First-principles data

With DFT (LDA), we obtain for monoclinic Zr4CN3 (space group C2/m) (remark: doubtful: the average over energy may be far from the value at the Fermi level itself, and can even change the other way) a DOS within ~0.4 eV of EF of 0.274 states/eV per atom.
With DFT (r2SCAN), we obtain for substitutional sulfur in trigonal selenium (space group P3_221) (1/27 substitution) (remark: doubtful: it includes the strain energy of another functional's geometry) a substitution energy of 0.12 eV.
With AM05, we obtain for the (110) surface of FeCo2Ni3 (space group P4mm) (6.9 Å film) a work function φ of 4.44 eV.
Calculations on cubic gold (space group Im-3m) with TPSS yield a cell volume per atom of 17.5 Å3/atom. Experimentally, Au (Fm-3m) has a volume of 16.96 Å³/atom (diffraction).
Calculations on a (010)-oriented surface of orthorhombic ThReB4 (space group Cmmm) (d_slab = 4.8 Å) with DFT (r2SCAN) yield a DOS within ~0.2 eV of EF of 0.773 states/eV per atom.
With PBE+D3, we obtain for orthorhombic ordered Al0.5Ga0.5H3 (space group Imma) a cell volume per atom of 11.9 Å3/atom.
With DFT-PBE, we obtain for trigonal Sc2InN3 (space group P-3m1) a unit-cell edge length a of 3.255 angstrom and a lattice parameter c of 7.870 angstrom.
With DFT (LDA), we obtain for triclinic BeAgGaS3 (space group P-1) (remark: without LO-TO splitting) a maximum zone-center phonon frequency (no LO-TO splitting) of 636 cm⁻¹.
Calculations on a cobalt-on-manganese substitution in cubic Hf2Mn (space group Fd-3m) (1/8 substitution) with DFT-PBEsol yield a unit-cell edge length a of 11.86 angstrom, an average distance from the impurity site to the 12 nearest atoms of 2.829 angstrom and a per-atom volume change ΔV/V0 of 0.086 %.
With DFT-PBE, we obtain for P substituting for S (site 1 of 3) in a sheet of HfZrS3Se (16.7% P) a work function φ of 6.17 eV.
Calculations on a (001)-oriented surface of tetragonal Cs2CdF4 (space group I4/mmm) (d_slab = 14.9 Å) with DFT-PBE yield a conduction band minimum below the vacuum level of 1.50 eV.
Calculations on orthorhombic TiMo2 (space group Fmmm) with r2SCAN+rVV10 yield a computed Eg of 0.00 eV.
Calculations on a silver-on-molybdenum substitution in trigonal NbWMo (space group P3m1) (Ag doping level: 11.1%) with vdW-DF yield a DOS within ~0.4 eV of EF of 0.646 states/eV per atom.
Calculations on a (100)-oriented surface of tetragonal LaRhGe3 (space group I4mm) (d_slab = 4.5 Å) with PET-OMAD-S (machine-learned potential) yield a surface formation energy of 0.99 J/m2.
Calculations on Cd substituting for In (site 1 of 3) in InGaTe2 (space group Pm) (8.33% Cd) with PBE+D3(BJ) yield a DOS within ~0.4 eV of EF of 0.370 states/eV per atom.
With DFT-PBEsol, we obtain for orthorhombic FeCoB2 (space group Pmn2_1) a magnetic moment of 0.26 μB per atom.
Calculations on the (10-10) surface of NiFe (space group R-3m) (5.8 Å film) with DFT-PBEsol (remark: doubtful: it includes the strain energy of another functional's geometry) yield a surface formation energy of 2.62 J/m2.
With DFT-PBEsol, we obtain for Mn2CoCuSb2 (space group P-4m2) a DOS within ~0.4 eV of EF of 0.350 states/eV per atom, a spin polarisation in the vicinity of the Fermi level of 55.25 % and a largest local spin magnetic moment μ_spin of 3.587 μB.
Calculations on rhombohedral CuZnSe2 (space group R3m) with DFT-PBE yield an enthalpy of formation of -0.39 eV atom⁻¹.
Calculations on As substituting for Te in a sheet of Sb2Se2Te (14.3% As) with DFT-PBE yield a thickness between the outermost atoms of 7.236 angstrom, an average distance from the impurity site to the 6 nearest atoms of 2.979 angstrom and a relative change in area per atom of -0.832 %.
With PBE+D3(BJ), we obtain for a bromine-on-sulfur substitution (next to 2 Sn and 1 Zr) in monoclinic ZrSnS4 (space group P2/m) (1/16 substitution) a computed energy gap between occupied and unoccupied states of 0.000 eV.
With RPBE, we obtain for wurtzite aluminum phosphide a computed Eg of 2.05 eV. Experiment gives AlP (zincblende, F-43m) a band gap of 2.41 eV (300 K, indirect).
With PBE0@PBE, we obtain for a chlorine-on-oxygen substitution (site 2 of 2) in orthorhombic ordered Sn0.5Si0.5O2 (space group C222_1) (Cl doping level: 6.25%) a computed energy gap between occupied and unoccupied states of 2.192 eV, a net μ_spin per cell of 1 μB and a largest local spin magnetic moment μ_spin of 0.251 μB.
With vdW-DF-C09, we obtain for I substituting for Se in TaPt2S4Se2 (space group P-3m1) (1 in 8) a DOS within ~0.4 eV of EF of 0.347 states/eV per atom.
With DFT (r2SCAN), we obtain for the (001) surface of Ta2NbGe6 (space group C222) (20.5 Å film) (remark: doubtful: it includes the strain energy of another functional's geometry) a surface formation energy of 1.87 J/m2.
Calculations on a freestanding sheet of rhombohedral ordered GaSe0.5S0.5 (space group R3m) (2L) with PBE+rVV10L (remark: doubtful) yield an ionization potential of 5.94 eV.
With DFT-PBEsol, we obtain for the (001) surface of PtPb4 (space group Ccce) (10.0 Å film) a work function φ of 4.01 eV.
Calculations on the (110) surface of BN (space group F-43m) (7.7 Å film) with WC yield an ionization potential of 6.74 eV.
With DFT-PBEsol, we obtain for a (110)-oriented surface of chalcopyrite zinc tin arsenide (d_slab = 10.3 Å) a surface formation energy of 0.65 J/m2.
Calculations on hexagonal TaWCo4 (space group P-6m2) with DFT (r2SCAN) (remark: doubtful: it includes the strain energy of another functional's geometry) yield an enthalpy of formation of 0.07 eV atom⁻¹.
Calculations on a sheet of SnZnSe2 (space group R3m) (1 layer) with PBE+D3(BJ) yield an enthalpy of formation of -0.32 eV atom⁻¹.
Calculations on tetragonal Zr2N (space group P4_2/mnm) with DFT-PBEsol yield a DOS within ~0.2 eV of EF of 0.522 states/eV per atom.